We ran PBEsol on Au₈Pd (I4/mmm) and found that its volume is 16.7 Å³ per atom. When Re₂Sc₂BC₂ (P1) is calculated with SevenNet-0 (machine-learned potential), the volume is 13.2 Å³ per atom. We ran PET-OMat-S (machine-learned potential) on Fe14CoIn (Cmmm) and found that its volume is 12.1 Å³ per atom. When GaIn₃As₂Sb₂ (Pm) is calculated with PBEsol, the volume is 30.0 Å³ per atom. We ran r2SCAN+rVV10 on GaBi₃S₃Te₃ (Pm) (under biaxial strain of +2.4% in the (001) plane) and found that its volume is 30.4 Å³ per atom. When Al₆Ga₂Ir (P-62m) is calculated with PBEsol, the volume is 16.4 Å³ per atom. When ScYLi₂Te₄ (P2/m) is calculated with PBEsol, the volume is 26.2 Å³ per atom. When SnTa₂O₆ (C2/c) (uniaxial strain ∥ [010]: -1%) is calculated with PBEsol, the volume is 12.9 Å³ per atom. Measurements on unstrained SnTa2O6 (Cc) find a volume of 12.85 Å³/atom (diffraction). When Zn₃Pb₄Se₇ (R3m) is calculated with PET-OMat-S (machine-learned potential), the volume is 27.3 Å³ per atom. When BiLa₂Te (Cmme) is calculated with HSE06, the volume is 35.1 Å³ per atom. When Zr₂SnS₃Se₃ (R3) is calculated with rev-vdW-DF2, the volume is 24.5 Å³ per atom. When WTaCr₂N₄ (P3) is calculated with PET-OMat-S (machine-learned potential), the volume is 11.5 Å³ per atom.